Calculated properties

Q: What does DFT (PBEsol) give for Ag3VS3Se (R3m, rhombohedral) (remark: doubtful)?
A: The static dielectric constant is 7.

Task: estimate the DFT (PBEsol) result for Al5N3O3 (Pmm2).
Answer: volume 11 Å³ per atom

Task: estimate the MACE-MPA-0 (machine-learned potential) result for PbTe (P63/mmc, hexagonal) (+2.4% isotropic strain within the (11-20) plane) (remark: without LO-TO splitting).
Answer: highest zone-center phonon frequency 98 cm⁻¹
Measurements on unstrained PbTe (rocksalt, Fm-3m) find a highest zone-centre phonon of 25.81 cm⁻¹ (single crystal, 100 K, inelastic neutron scattering).

Q: What does optB88-vdW give for SnSi3 (Imm2, orthorhombic) (under uniaxial strain of +1.6% in the [001] direction, other dimensions fixed)?
A: The calculated band gap is 0.3 eV.